Calculated properties

crystal; symmetry; measured; functional; remark; result
Al3Au6La2; R-3c; -; r²SCAN; metallic, and in good metals electrons carry most of the heat; "ratio of bulk modulus to shear modulus 3.24; longitudinal speed of sound 3.71 km s⁻¹; vt 1.74 km s⁻¹; average sound speed v_avg 1.96 km s⁻¹; characteristic Debye temperature Θ 214 K; minimum phonon thermal conductivity 0.54 W/m-K"
BaSrRhGe; R3m; -; r²SCAN+rVV10; -; "shear modulus 7.2 GPa; Young's modulus (Y) 19.8 GPa; ν 0.37; calculated density 4.81 g/cm3; B 22.8 GPa; AU 6.9"
AuRhMgSc; F-43m; -; r²SCAN; -; "Fermi-level DOS projected onto Sc 3d orbitals (per eV per Sc atom) 0.74; Fermi-level DOS projected onto Rh 4d orbitals (per eV per Rh atom) 0.58; Fermi-level DOS projected onto Au 5d orbitals (per eV per Au atom) 0.093"
Ca2CdBiP; Cmc21; -; r²SCAN+rVV10 shifted to the HSE06 gap; -; "refractive index for 589 nm light polarised parallel to the a-axis 3.76; index of refraction along b at a wavelength of 589 nm 4.18; index of refraction along c at a wavelength of 589 nm 4.12"
NbZr2HfN; P4/mmm; -; r²SCAN; -; "σ_abs/V for a small spherical nanoparticle in water at λ = 400–700 nm 15 μm²/μm³; σ_abs/V for a small spherical nanoparticle in water at λ = 700–1350 nm 4.3 μm²/μm³"
NiCuZnGa; P4mm; -; r²SCAN; -; "gallium electric field gradient (Vzz) -0.64 ×10²¹ V/m²; EFG asymmetry parameter η at the Ga site 0.00; unsigned quadrupole coupling constant (QCC) of Ga 2.66 MHz; maximum gallium nuclear quadrupole resonance (NQR) frequency 1.33 MHz"
C34H24F6MnN4O8; P-1; -; r²SCAN+rVV10; -; magnetization 0.079 T
Sr5ZrTi4O15; R-3m; -; r²SCAN; -; volume 12 Å3/atom
C6H17BClN; P2_1; volume = 8.33 Å³/atom (150 K, diffraction); r²SCAN+rVV10; -; volume 8 Å3/atom
SrCoZnGe2; I-4m2; -; r²SCAN; -; magnetization M 0.0 Bohr magnetons per atom
RuWV4; Cmmm; -; r²SCAN; -; "imaginary part of the interband dielectric function at 0.5 eV 60; imaginary part of the interband dielectric function at 0.75 eV 52; imaginary part of the interband dielectric function at 1 eV 48; imaginary part of the interband dielectric function at 1.25 eV 40; imaginary part of the interband dielectric function at 1.5 eV 36; imaginary part of the interband dielectric function at 2 eV 37"
La2GeSe; C2/c; -; r²SCAN+rVV10; -; "Fermi-level DOS projected onto La 5d orbitals (per eV per La atom) 0.12; Fermi-level DOS projected onto La 4f orbitals (per eV per La atom) 0.033; Fermi-level DOS projected onto Ge 4s orbitals (per eV per Ge atom) 0.001; Fermi-level DOS projected onto Ge 4p orbitals (per eV per Ge atom) 0.28; Fermi-level DOS projected onto Se 4p orbitals (per eV per Se atom) 0.029"
Al9Pd3Sc2; C2/c; -; r²SCAN; -; "shear modulus 75.1 GPa; Young's modulus (Y) 186 GPa; ν 0.24; calculated density 4.77 g/cm3; B 118 GPa; AU 0.03"
PdIr3Ca2Si4; P-4m2; -; r²SCAN; -; "CIE 1976 lightness 82; CIELAB a* 2; colour coordinate b* 12; chroma C* 12"
RhTaS4; Pmn2_1; -; r²SCAN+rVV10; -; "n(Rh 4d) per atom summed over filled states 7.7; occupied Rh 4d band center relative to the valence band maximum -3.08 eV; n(Ta 5d) per atom summed over filled states 3.6; n(S 3p) per atom summed over filled states 4.4; occupied S 3p band center relative to the valence band maximum -3.22 eV"
CsTmMgS3; Cmcm; -; r²SCAN+rVV10; -; "cesium electric field gradient (Vzz) 7.55 ×10²¹ V/m²; EFG asymmetry parameter η at the Cs site 0.09; unsigned quadrupole coupling constant (QCC) of Cs 0.626 MHz; maximum cesium nuclear quadrupole resonance (NQR) frequency 0.134 MHz; magnesium electric field gradient (Vzz) -1.54 ×10²¹ V/m²; EFG asymmetry parameter η at the Mg site 0.37"
AgHf3C; Cmcm; -; r²SCAN; -; "bare intraband plasma frequency ħω_p 3.04 eV; smallest principal Drude plasma energy ħω_p 2.40 eV; energy of the lowest plasmon mode 16.06 eV; plasmonic quality factor −ε1/ε2 at 633 nm 0.14; fraction of incident sunlight absorbed by an opaque specimen 47 %; daylight transmission at 10 nm thickness 32 %"
2-MnP4; P-1; -; r²SCAN; -; "ratio of bulk modulus to shear modulus 1.16; longitudinal speed of sound 8.72 km s⁻¹; vt 5.52 km s⁻¹; average sound speed v_avg 6.08 km s⁻¹; characteristic Debye temperature Θ 742 K; minimum phonon thermal conductivity 1.8 W/m-K"
Al11Mg; P6/mmm; -; r²SCAN; -; "intensity reflection coefficient at 450 nm 92 %; intensity reflection coefficient at 550 nm 92 %; intensity reflection coefficient at 633 nm 92 %; intensity reflection coefficient at 650 nm 92 %"
Nb3Sb2Te5; I-43m; -; r²SCAN; -; "unsigned quadrupole coupling constant (QCC) of Sb 470 MHz; maximum antimony nuclear quadrupole resonance (NQR) frequency 141 MHz"
Pt2LaCa2; P2_1/m; -; r²SCAN; -; volume 28 Å3/atom
Ba3PtIn3Sn2; P-62m; -; r²SCAN; -; "avg. Bader charge (Ba) 1.19 e; avg. Bader charge (Pt) -1.32 e; avg. Bader charge (In) -0.01 e; avg. Bader charge (Sn) -1.10 e"
RbBe2ScCl8; R-3; -; r²SCAN+rVV10; -; volume 23 Å3/atom
Al8Y; I4/mmm; -; r²SCAN; -; "intensity reflection coefficient at 450 nm 80 %; intensity reflection coefficient at 550 nm 78 %; intensity reflection coefficient at 633 nm 78 %; intensity reflection coefficient at 650 nm 78 %"
ReSnF6; Fm-3m; -; r²SCAN; -; magnitude of the Re spin magnetic moment with spin-orbit coupling 1.46 Bohr magnetons
Sn3TeSe3; P2_1/m; -; r²SCAN+rVV10; -; DOS at the Fermi level (SOC included) 0.31 per eV per atom
VCs2Br4; I4/mmm; -; r²SCAN+U+rVV10; -; E_form -1.7 eV/atom
Ni21Fe2B6; Fm-3m; -; r²SCAN with spin–orbit coupling; -; total spin magnetisation (μ₀M_spin) 0.47 T
Sn4RhNiSr2; Amm2; -; r²SCAN; -; incompressibility 60 GPa
Ta4Mn5Al; P4/mmm; -; r²SCAN; -; incompressibility 189 GPa
AlTiGe; Cmcm; -; r²SCAN; -; "shortest Al–Al distance 2.65 angstrom; nearest-neighbour bond length d(Ti–Ge) 2.65 angstrom"
Cr2MgF12; P-1; -; HSE06; -; calculated E_gap 2.8 eV